rhombohedral BiVC2 (R3m) / PBE+D3(BJ) (remark: doubtful: the gap is so narrow that the bands may be inverted) / harmonic average of the effective mass of holes over crystal directions: 0.491 m_e
α-Co, +1.6% equibiaxial strain in (0001) / DFT-PBE / density of states within about 0.2 eV of the Fermi energy: 0.885 states/eV per atom / Fermi velocity averaged over the Fermi surface: 3.296 10⁵ m/s / spin polarization around the Fermi energy: -64.70 % / largest on-site spin moment: 1.691 μ_B / half-trace of the in-plane stress tensor (compression negative): 6.589 GPa; vs expt.: unstrained Co (P63/mmc): ordered moment = 1.71 μB (powder, for Co)
monoclinic Mo3Ru3Al5 (Cm), -2.4% equibiaxial strain in (001) / PET-OMat-S (machine-learned potential) / energy relative to the unstrained structure: 13.00 meV atom⁻¹ / half-trace of the in-plane stress tensor (compression negative): -6.015 GPa
orthorhombic P (Cmce) / PBE+D3(BJ) / lowest zone-centre optic mode frequency (negative when imaginary): 88.98 1/cm